UMnO4 (Imma)
functional: HSE
remark: doubtful
theoretical widest gap near the Fermi level: 1.080 eV

Ruddlesden-Popper SnBa2O4 (I4/mmm), Zr_Sn, 1 of 5 replaced
functional: HSE
theoretical widest gap near the Fermi level: 4.790 eV
theoretical gap between filled and empty levels: 4.790 eV

TiHfPb2O6 (Cm)
functional: BLYP
theoretical widest gap near the Fermi level: 2.851 eV
theoretical gap between filled and empty levels: 2.851 eV

ZnCdMg2Te4 (Amm2)
functional: DSH
theoretical widest gap near the Fermi level: 2.764 eV
theoretical gap between filled and empty levels: 2.764 eV

wolframite-type TaGaO4, C_O (next to 2 Ga and 1 Ta), 12.5% C-doped
functional: HSE
theoretical widest gap near the Fermi level: 2.913 eV
theoretical gap between filled and empty levels: 2.913 eV
experiment: undoped TaGaO4 (P2/c): band gap 4.61 eV (powder, diffuse reflectance)

Ga7InP6As2 (Cm), Al_Ga (site 4 of 7), 7.14% Al-doped
functional: N12
theoretical widest gap near the Fermi level: 1.385 eV
theoretical gap between filled and empty levels: 1.385 eV

Ga6N5P (R3), neutral P_Ga (site 4 of 4), 24-atom supercell
functional: DD-r2SCANH
theoretical widest gap near the Fermi level: 1.569 eV
theoretical gap between filled and empty levels: 1.569 eV

HfLi2Br6 (P-31m), neutral F_i, 27-atom supercell
functional: HSE06+D3(BJ)
theoretical widest gap near the Fermi level: 2.509 eV
theoretical gap between filled and empty levels: 1.622 eV
net spin moment of the cell: 1 μB
largest spin moment on one atom: 0.457 μB

α-MoO3 (Pnma)
functional: DD-PBE0
theoretical widest gap near the Fermi level: 3.596 eV
theoretical gap between filled and empty levels: 3.596 eV
experiment: band gap 3.2 eV (orthorhombic alpha-MoO3)

BiMnCsCl6 (P312), neutral v_Cl, 27-atom supercell
functional: DD-r2SCANH
remark: doubtful: the run may have ended in a false, metastable or unconverged electronic or spin state
theoretical widest gap near the Fermi level: 3.402 eV
theoretical gap between filled and empty levels: 3.402 eV
net spin moment of the cell: 16 μB

Al5P2Sb3 (Imm2)
functional: MGGAC
theoretical widest gap near the Fermi level: 1.188 eV
theoretical gap between filled and empty levels: 1.188 eV

beta-CuCNS (R3m), Hf_Cu, 1 of 8 replaced
functional: r²SCAN
theoretical widest gap near the Fermi level: 0.908 eV
theoretical gap between filled and empty levels: 0.402 eV
experiment: undoped CuCNS (beta, hexagonal (rhombohedral), R3m): band gap 3.6 eV (powder, UV-visible absorption)